Simulation summary

Crystal & Symmetry & Case & Theory & Remark & Result & measured \\
\hline
foordite (tin niobate) & - & - & DFT (r2SCAN) & - & magnetization M 0.0 μ_B/atom & - \\
Hf2LuRbO6 & P-3m1 & - & hybrid DFT (HSE06) & - & theoretical energy gap 5.4 eV & - \\
NiCo & Pnma & - & DFT (PBE) & - & volume per atom 11 Å³/atom & - \\
Os6Ni4Ti5Hf5 & Pmm2 & - & a learned potential, which relaxed it where DFT didn't & - & V (MLIP-relaxed) 15.47 Å³/atom; formation energy after relaxation with a machine-learned potential only -0.583 eV/atom; distance to the convex hull for the structure optimised solely with a machine-learnt potential 36 meV atom⁻¹ & - \\
LiSi2BO6 & P1 & - & DFT (r2SCAN) & - & electronic contribution to the dielectric constant from r2SCAN 2.51 & - \\
Ag2Pb2O3 & P-1 & - & hybrid DFT (HSE06) & - & theoretical energy gap 1.4 eV & - \\
ZrHfSr2O6 & I4/m & - & DFT (r2SCAN) & - & theoretical energy gap 4.4 eV & - \\
ReLaCs2O6 & Fm-3m & - & PBEsol, harmonic & - & lowest Γ-point optical phonon frequency (PBEsol, negative if imaginary) 94 cm⁻¹; GGA-PBEsol frequency of the top Gamma-point phonon excluding the LO shift 824 cm⁻¹; lowest cell-doubling zone-boundary phonon frequency from PBEsol (imaginary frequencies given as negative) 66 cm⁻¹; most negative phonon frequency (PBEsol, 0 if no imaginary modes) 0 cm⁻¹; maximum phonon frequency (PBEsol) 824 cm⁻¹; centroid of the PBEsol phonon density of states 278 cm⁻¹ & - \\
Cu2MgSc2 & C2/m & nonmagnetic calculation & DFT (r2SCAN) & - & volume per atom 19 Å³/atom & - \\
TlScSe2 & P63/mmc & - & DFT (r2SCAN) & - & crystallographic density D_x 6.40 g/cc; formation energy with respect to competing phases 24 meV atom⁻¹; atomization energy per atom 4.22 eV/atom & - \\
aluminum metaborate & P21/c & - & r²SCAN+rVV10 & - & crystallographic density D_x 2.84 g/cc; formation energy with respect to competing phases 55 meV atom⁻¹; atomization energy per atom 6.72 eV/atom & - \\
ZrFe3Sr4O12 & R-3 & - & PBEsol+U & - & electronic contribution to the dielectric constant 10.70; lowest zone-centre optical mode frequency 24 cm⁻¹; highest phonon frequency at Γ with the non-analytical term correction 779 cm⁻¹ & - \\
NaLi2P & Fm-3m & - & r²SCAN+rVV10 & - & magnetization M 0.0 μ_B/atom & - \\
Be3Rh4Si & Im-3m & - & DFT (r2SCAN) & - & magnetization M 0.0 μ_B/atom & - \\
AlEuTeO6 & P312 & - & DFT (r2SCAN) & - & volume per atom 12 Å³/atom & - \\
CoUH & Cmcm & - & DFT (r2SCAN) & - & largest local moment 1.56 Bohr magnetons; magnetization 0.00 T; abs((N_↑ − N_↓)/(N_↑ + N_↓)) at E_F 0.0 % & - \\
mercury telluride & C2/c & - & DFT (r2SCAN) & - & ΔH_f -0.1 eV/atom & HgTe (F-43m): formation enthalpy -7.6 kcal/mol (298 K) \\
InYRa2O5 & Ima2 & - & hybrid DFT (HSE06) & - & theoretical minimum direct band gap 3.14 eV & - \\
K2NiF4-type CoLaSrO4 & I4mm & - & DFT (r2SCAN) & - & crystallographic density D_x 6.54 g/cc; formation energy with respect to competing phases -29 meV atom⁻¹; atomization energy per atom 5.82 eV/atom & - \\
cubic calcium zirconate & - & - & DFT (r2SCAN) & - & volume per atom 14 Å³/atom & volume 12.99 Å³/atom (diffraction) \\
CsSrBi & Pnma & - & r²SCAN+rVV10 & - & elastic shear modulus 10.1 GPa; E 25.9 GPa & - \\
SnGaCuS4 & I-4 & - & hybrid DFT (HSE06) & - & theoretical minimum direct band gap 2.09 eV & - \\
cesium cadmium bromide & P63/mmc & - & Slack's formula on r²SCAN+rVV10's elastic constants & - & Slack-model lattice thermal conductivity κ_L at 300 K 0.2 W m⁻¹ K⁻¹ & thermal conductivity 0.3 W/(m K) (hexagonal, 298 K) \\
FeIr2B & Pnma & - & DFT (r2SCAN) & the magnetic order is undecided & magnetization M 0.0 μ_B/atom & - \\
Al13Ni7Ce3Ge6 & R3m & - & DFT (r2SCAN) & the magnetic order is undecided & largest local moment 1.01 Bohr magnetons; magnetization 0.03 T; abs((N_↑ − N_↓)/(N_↑ + N_↓)) at E_F 20 %; energy of the lowest non-ferromagnetic order relative to the ferromagnetic state -2 meV per magnetic atom & - \\
Y8Rh3Si9 & Pm & - & DFT (r2SCAN) & - & crystallographic density D_x 5.37 g/cc; formation energy with respect to competing phases 56 meV atom⁻¹; atomization energy per atom 5.52 eV/atom; total DOS at the Fermi energy 0.34 per eV per atom & - \\
CoRb4O2I2 & Immm & - & r²SCAN+rVV10 & - & volume per atom 35 Å³/atom & - \\
BABF & P-62c & - & DFT (r2SCAN) & - & crystallographic density D_x 4.47 g/cc; formation energy with respect to competing phases -22 meV atom⁻¹; atomization energy per atom 6.21 eV/atom & - \\
Lu2SrO2F4 & Aea2 & - & hybrid DFT (HSE06) & - & theoretical energy gap 6.5 eV & - \\
ZnBiO2Cl & P4mm & - & DFT (r2SCAN) & - & crystallographic density D_x 6.34 g/cc; formation energy with respect to competing phases 29 meV atom⁻¹; atomization energy per atom 3.62 eV/atom & - \\
Li4Br3Cl & I-42m & - & DFT (PBEsol) & - & direction-averaged CLTE (PBEsol, full QHA, T = 300 K) 24.0 ppm/K; proportion of the expansion from γ > 0 modes offset by γ < 0 modes at 300 K in PBEsol 13 % & - \\
Si4B2O11 & P-4m2 & - & DFT (PBE) & - & crystallographic density D_x 1.27 g/cc; formation energy with respect to competing phases 31 meV atom⁻¹; atomization energy per atom 6.46 eV/atom & - \\